formula & space group & system & functional & result & experiment \\
\hline
Cs₂PdS₂ & Immm, orthorhombic & at the lattice parameters of Cs₂PdSe₂ & HLE17 & m_e* 1.66 m_e & - \\
Zr₄Ni₅Ag₃Sn₄ & P4̄3m, cubic & - & PET-OMat-S (machine-learned potential) & lowest optical phonon frequency at Γ (imaginary shown as negative) 22.50 1/cm & - \\
Rb₂HgSe₂ & C2/m, monoclinic & at the lattice parameters of Cs₂HgSe₂ & DFT-r2SCAN & harmonic average of the effective mass of holes over crystal directions 1.251 m_e & - \\
C4H8I4Sn & P-421c & at 1.5 GPa & rVV10 & cell volume per atom 16.9 Å^3/atom & C4H8I4Sn (P-421c) at ambient pressure: volume 19.25 Å³/atom (298 K, diffraction) \\